Simulation summary

InAgPd2Sc4 (R-3m) by r²SCAN → ΔE<sub>f</sub> -0.6 eV/atom
Hg3Be5S7Se (P3m1), +1.6% biaxial strain in the (10-10) plane by TM → calculated energy band gap 0.4 eV
orthorhombic Au<sub>2</sub>V (Cmcm, No. 63), uniaxially strained by -3% along [100] by HSE (remark: doubtful) → average volume per atom 17 Å³/atom [experiment: unstrained Au2V (Cmcm): volume 15.93 Å³/atom (diffraction)]
orthorhombic Y<sub>4</sub>CaSrO<sub>8</sub> (Amm2, No. 38), biaxially strained by -1.2% in the (001) plane by r²SCAN → longest center-to-vertex distance in the Ca coordination polyhedron 2.304 angstrom, lattice strain perpendicular to the (001) planes 0.835 %
orthorhombic Pt<sub>2</sub>Nb<sub>3</sub>W<sub>3</sub> (Pmm2, No. 25) by HSE (remark: without LO-TO splitting) → maximum zone-center phonon frequency (no LO-TO splitting) 324 cm-1
NiAuPd3In (P-6m2) by optPBE-vdW → density of electronic states g(E) within roughly 0.2 eV on either side of the Fermi level 0.488 states/eV per atom
H-type La2Si2O7 (P-1), +0.8% uniaxial strain along [010] by TASK → calculated energy band gap 6.1 eV
Pt3Pd4 (R3), on the lattice of Pt3Ni4 by r²SCAN → calculated energy band gap 0.0 eV
orthorhombic ytterbium(II) iodide (YbI<sub>2</sub>) (Pnma, No. 62), fixed EuI<sub>2</sub> cell by MGGAC → electron effective mass m* 0.51 m_0
monoclinic Al<sub>3</sub>Te<sub>2</sub>Se<sub>2</sub> (C2/m, No. 12), fixed Sc<sub>3</sub>Te<sub>2</sub>Se<sub>2</sub> cell by GGA-PBEsol → Debye temperature from elastic constants 267.9 K
tetragonal NiAg<sub>9</sub>Ta<sub>2</sub> (I4/mmm, No. 139), I4/mmm ordered phase, 67% dissimilar pairs by HSE → calculated energy band gap 0.0 eV
cubic TiScPbBaO<sub>6</sub> (F-43m, No. 216) by PBEsol+U (remark: doubtful) → average volume per atom 13 Å³/atom
orthorhombic CoSbTe (Pmn2<sub>1</sub>, No. 31) by GGA-PBEsol → reflectance at 589 nm 55.73 %, real part of the complex refractive index at 589 nm 4.775, k at 589 nm 3.130, real part of the complex refractive index at 193 nm 1.287, k at 193 nm 2.255
V3Se4Te2 (P-6m2) by r2SCAN+D3(BJ) → average volume per atom 23 Å³/atom
B2 MnNi (Pm-3m, No. 221), +1% biaxial strain in (001), no Poisson relaxation by HSE → density of electronic states g(E) within roughly 0.2 eV on either side of the Fermi level 0.126 states/eV per atom, spin polarization ratio near the Fermi energy 100 %, highest spin magnetic moment among all atomic sites 4.008 μ_B
GaSe2 (P1), +2.4% uniaxial strain along [100], other dimensions held by r²SCAN → harmonic average of the effective mass of holes over crystal directions 1.551 m_0, E<sub>strain</sub> 3.465 meV per atom, σ (uniaxial, tension positive) 1.839 GPa